With DFT-r2SCAN, we obtain for LiScMo2O8 (P-3m1) a cell volume per atom of 14.0 A^3/atom.
With optB86b-vdW, we obtain for InGaS3 (P-3m1) a cell volume per atom of 22.6 A^3/atom.
With DFT-HSE06, we obtain for Ag2Se (P4/nmm) a cell volume per atom of 26.5 A^3/atom. When Ag2Se (P212121) is measured, the volume is 19.80 Å³/atom (diffraction).
Calculations on LuNiGa2 (Cmcm) with DFT-r2SCAN yield a cell volume per atom of 16.2 A^3/atom.
Calculations on Rb2O2 (P-62m) with r2SCAN+rVV10 yield a cell volume per atom of 20.4 A^3/atom.
With DFT-r2SCAN, we obtain for La5Cu4P4O4Cl2 (I4/mmm) a cell volume per atom of 17.8 A^3/atom.
Calculations on inverse perovskite Ba3PbO (Pm-3m) with r2SCAN+rVV10 yield a cell volume per atom of 32.4 A^3/atom. In experiments on it, the volume is 32.54 Å³/atom (diffraction).
With r2SCAN+rVV10, we obtain for K2TeSe4 (C2/m) a cell volume per atom of 29.6 A^3/atom.
With DFT-r2SCAN, we obtain for TlLaGeS4 (P21) a cell volume per atom of 27.0 A^3/atom.
With DFT-r2SCAN, we obtain for Ta2WOs (P4/mmm) a cell volume per atom of 16.3 A^3/atom.
With r2SCAN+D4, we obtain for příbramite (CuSbSe2) a cell volume per atom of 23.5 A^3/atom.
With r2SCAN+D3, we obtain for CaAlSiH (P-3m1) a cell volume per atom of 17.3 A^3/atom.